We ran GW (G₀W₀@PBE) on rubidium chloride (space group P6_3/mmc) and found that its computed electronic band gap is 7.52 eV. Experiment gives RbCl (Fm-3m) a band gap of 8.3 eV. We ran HSE06@PBE on zinc metasilicate (space group Ibam) and found that its computed electronic band gap is 5.41 eV. When SnPbBr2I2 (space group R3m) is calculated with rev-vdW-DF2, the computed electronic band gap is 2.04 eV. We ran DFT (LDA) on Ca3Fe2O6 (space group I4/mmm) and found that its computed electronic band gap is 0.00 eV. When GaAl2B2As5 (space group Imm2) (-1% uniaxial strain along [100]) is calculated with DFT-HSE06, the computed electronic band gap is 1.19 eV. When GeSi3 (space group R3m) is calculated with GW (G₀W₀@PBE), the computed electronic band gap is 1.08 eV. When Mg2ZnO3 (space group Immm) (+2% biaxial strain in the (010) plane) is calculated with HSE06@PBE, the computed electronic band gap is 4.25 eV. When Zr2Hf2S3Se5 (space group P3m1) (+3% biaxial strain in the (0001) plane, other dimensions held) is calculated with HSE06@PBE, the computed electronic band gap is 1.40 eV. When InAl2N3 (space group I-4m2) is calculated with GW (G₀W₀@PBE), the computed electronic band gap is 2.92 eV. When thallium iodide (space group Fm-3m) is calculated with GW (G₀W₀@LDA), the computed electronic band gap is 3.01 eV. Experimentally, TlI (Cmcm) has a band gap of 2.8 eV. We ran rSCAN on delta-cesium lead iodide and found that its computed electronic band gap is 2.81 eV. When ZnCuAs (space group F-43m) is calculated with PBE+D3, the computed electronic band gap is 0.00 eV. We ran rev-vdW-DF2 on CrWP2Cl2 (space group P-6m2) and found that its computed electronic band gap is 0.00 eV. We ran DFT-PBE on Al10CoTa (space group R-3) and found that its computed electronic band gap is 0.00 eV. We ran DFT-HSE06 on Ta2LiKO6 (space group R3) (+1.5% biaxial strain in the (0001) plane) and found that its computed electronic band gap is 4.05 eV. We ran HSE06@PBE on SnZrSe4 (space group I-4) and found that its computed electronic band gap is 1.89 eV. When Sr2PH (space group P3m1) is calculated with DFT-PBEsol, the computed electronic band gap is 1.50 eV. We ran HSE06@PBE on Si2CO6 (space group C222) (at 7.5 GPa) and found that its computed electronic band gap is 8.02 eV. When AlV4C3 MAX phase (+3% biaxial strain in the (0001) plane) is calculated with LAK, the computed electronic band gap is 0.00 eV. We ran DFT-r2SCAN on Cr2ThB6 (space group Immm) (-1% uniaxial strain along [001]) and found that its computed electronic band gap is 0.00 eV. We ran TPSS on InGa3Se2S2 (space group P3m1) (-2.25% biaxial strain in the (0001) plane) and found that its computed electronic band gap is 1.48 eV. We ran r2SCAN+rVV10 on InGa2PBi2 (space group I-4m2) (-1.5% biaxial strain in the (001) plane) and found that its computed electronic band gap is 0.00 eV. When SnZrBa2O6 (space group Fm-3m) (at 2 GPa) is calculated with HSE06@PBE, the computed electronic band gap is 6.22 eV. Experimentally, BaZr0.5Sn0.5O3 (alloy, Pm-3m) at ambient pressure has a band gap of 4.2 eV (UV-vis diffuse reflectance at room temperature). We ran DFT (LDA) on Al3GaO6 (space group R-3) (+2% biaxial strain in the (0001) plane) and found that its computed electronic band gap is 4.42 eV. Experiment gives Al3GaO6 (alloy, R-3c) a band gap of 7.88 eV (film, XPS energy-loss onset).